First-principles data

We ran PBE on Rb₂CuF₆ [No. 139] and found that its calculated direct gap Eg^dir is 0.12 eV.

When LiSr₄AsSe₃ [No. 156] is calculated with HSE06, the calculated direct gap Eg^dir is 2.47 eV.

We ran HSE06 on Mg2ZrC2 [P-3m1] and found that its calculated direct gap Eg^dir is 1.38 eV.

We ran r2SCAN on RbIO₄ [No. 88] and found that its calculated direct gap Eg^dir is 3.27 eV.

We ran HSE06 on CaHg(SeO₃)₂ [No. 14] and found that its calculated direct gap Eg^dir is 4.66 eV.

As measured, Na0.5Bi0.5TiO3 (alloy, R3c) has an optical gap of 3.03 eV (ceramic, UV-visible). When NaBiTi₂O₆ [No. 99] is calculated with HSE06, the calculated direct gap Eg^dir is 3.92 eV.

When PbSi₂O₆ [No. 162] is calculated with HSEsol, the calculated direct gap Eg^dir is 3.28 eV, the calculated band gap including spin-orbit coupling is 3.11 eV, the density is 7.04 g cm⁻³ and the energy relative to the most stable decomposition products is 29 meV/atom.

We ran HSE06 on BaCd(SO₄)₂ [No. 150] and found that its calculated direct gap Eg^dir is 6.42 eV, its density is 4.02 g cm⁻³ and its energy relative to the most stable decomposition products is 16 meV/atom.

We ran r2SCAN on CaYAlO₄ [No. 129] and found that its calculated direct gap Eg^dir is 4.55 eV.

When Ba₂FeSbO₆ [No. 123] is calculated with HSE06, the calculated direct gap Eg^dir is 3.58 eV and the density is 6.85 g cm⁻³.

When Cs₃PdH₅ [No. 127] is calculated with HSE06, the calculated direct gap Eg^dir is 3.52 eV.

When CrSe [No. 131] is calculated with r²SCAN+rVV10, the calculated direct gap Eg^dir is 0.95 eV.

Experimentally, Cs2NaCeCl6 (Fm-3m) has an optical gap of 3.52 eV (nanostructure, UV-vis absorption). We ran r²SCAN+rVV10 on double perovskite Cs₂NaCeCl₆ and found that its calculated direct gap Eg^dir is 1.20 eV.

We ran HSE06 on MgSeO₄ [No. 63] and found that its calculated direct gap Eg^dir is 5.57 eV and its density is 3.77 g cm⁻³.

We ran HSE06 on RbNbCl₃ [No. 187] and found that its calculated direct gap Eg^dir is 2.05 eV.

We ran HSE06 on vacancy-ordered double perovskite Rb₂PtBr₆ [No. 225] and found that its calculated direct gap Eg^dir is 2.11 eV and its calculated band gap including spin-orbit coupling is 2.04 eV.

When Cs₂MgBrCl₃ [No. 62] is calculated with HSEsol, the calculated direct gap Eg^dir is 6.01 eV, the density is 3.16 g cm⁻³ and the energy relative to the most stable decomposition products is 39 meV/atom.

When double perovskite Ca₂CoWO₆ is calculated with PBE, the calculated direct gap Eg^dir is 0.35 eV.

We ran HSE06 on Cs₂KYF₆ [No. 225] and found that its calculated direct gap Eg^dir is 8.91 eV.

When SrCaGe [No. 62] is calculated with HSE06, the calculated direct gap Eg^dir is 0.86 eV.

We ran HSE06 on Ca₂In₂S₅ [No. 164] and found that its calculated direct gap Eg^dir is 1.67 eV.

We ran HSE06 on NiO2 [Cmce] and found that its calculated direct gap Eg^dir is 2.59 eV.

When MgMo₂O₄ [No. 227] is calculated with r²SCAN+U+rVV10, the calculated direct gap Eg^dir is 3.32 eV.

When Cs₂NaTaTe₄ [No. 121] is calculated with r²SCAN+rVV10, the calculated direct gap Eg^dir is 1.60 eV.

When Ba₂SiS₄ [No. 40] is calculated with HSE06, the calculated direct gap Eg^dir is 4.30 eV.

When MnV₄O₅ [No. 166] is calculated with r²SCAN+U, the calculated direct gap Eg^dir is 1.73 eV.

We ran r²SCAN+rVV10 on La₂PdSe₄ [No. 33] and found that its calculated direct gap Eg^dir is 0.76 eV.

We ran HSE06 on Th₂BrCl₇ [No. 44] and found that its calculated direct gap Eg^dir is 2.56 eV.

When Hg₂TeI₂ [No. 9] is calculated with HSE06, the calculated direct gap Eg^dir is 2.31 eV, the density is 6.24 g cm⁻³ and the energy relative to the most stable decomposition products is 12 meV/atom.

When KPt₂S₃ [No. 166] is calculated with HSE06, the calculated direct gap Eg^dir is 2.12 eV.

When Mg₂CdMoO₆ [No. 146] is calculated with HSE06, the calculated direct gap Eg^dir is 3.53 eV.

When RbK₅O₂Cl₂ [No. 38] is calculated with HSE06, the calculated direct gap Eg^dir is 2.32 eV.